Calculated properties

| Compound | Symmetry | Case | Method | Remark | Result | lab value |
|---|---|---|---|---|---|---|
| ScRh2In | I4/mmm, no. 139 | (114)-oriented surface | DFT (r2SCAN) | - | WF 4.3 eV | - |
| PrCr2Si2C | P4/mmm | (113) surface | DFT (r2SCAN) | - | WF 4.0 eV | - |
| Mg4TeSe3 | R3m | - | G0W0@r2SCAN (with r2SCAN's spin-orbit coupling added) | - | calculated direct QP gap (G₀W₀+SOC) 3.12 eV; lowest direct bandgap relative to the fundamental bandgap (one-shot GW with spin-orbit interaction) 0.00 eV | - |
| Bi2Ge4Se7 | P-3 | - | r2SCAN+D4 | - | V/N 26 Å3/atom | - |
| Ba2TaNbO6 | Fm-3m, no. 225 | - | DFT (r2SCAN) | the magnetic order is undecided | magnetic moment per atom 0.0 μB/atom | - |
| Al2SiSe | I-42d, no. 122 | - | hybrid DFT (HSE06) | - | calculated bandgap energy 1.8 eV | - |
| Sr3PbSeS3 | Pm-3m, no. 221 | - | r2SCAN+rVV10 | - | shear elastic modulus 32 GPa; Young's modulus (Y) 81 GPa | - |
| Al2BiSb | I-42d | - | r2SCAN+rVV10 | - | formation energy -0.1 eV per atom | - |
| TaW2Si4N9 | P3m1, no. 156 | - | DFT (r2SCAN) | - | magnetic moment per atom 0.0 μB/atom | - |
| FrPbAt3 | R-3c, no. 167 | - | hybrid DFT (HSE06) | - | calculated minimum direct band gap 1.69 eV | - |
| Co3BeSi4 | R3m, no. 160 | - | DFT (r2SCAN) | - | bulk modulus B_0 198 GPa | - |
| YTiTaO6 | P312, no. 149 | - | r2SCANh | without LO-TO splitting | highest optical phonon frequency at Γ 774 1/cm | - |
| LiSrSb | Pnma, no. 62 | - | r2SCAN+rVV10 | - | density 4.41 g/cm^3; E_hull (compound itself excluded from the hull) -86 meV/atom; cohesion energy 3.26 eV per atom | - |
| Ca2AgTaO6 | P2_1/m, no. 11 | - | DFT (r2SCAN) | - | formation energy -2.5 eV per atom | - |
| CrB2 | R-3m, no. 166 | - | DFT (r2SCAN) | the magnetic order is undecided | largest site-resolved magnetic moment 0.31 μB; saturation magnetization 0.00 T; abs(P(E_F)) 0.00 %; E(lowest non-FM order) − E(FM) -2 meV per magnetic atom | CrB2 (hexagonal C32 (AlB2-type), P6/mmm): ordered moment 0.5 μB (single crystal, for Cr, neutron scattering) |
| TlPS4 | I-4, no. 82 | - | r2SCAN+rVV10 | - | calculated minimum direct band gap 1.63 eV | - |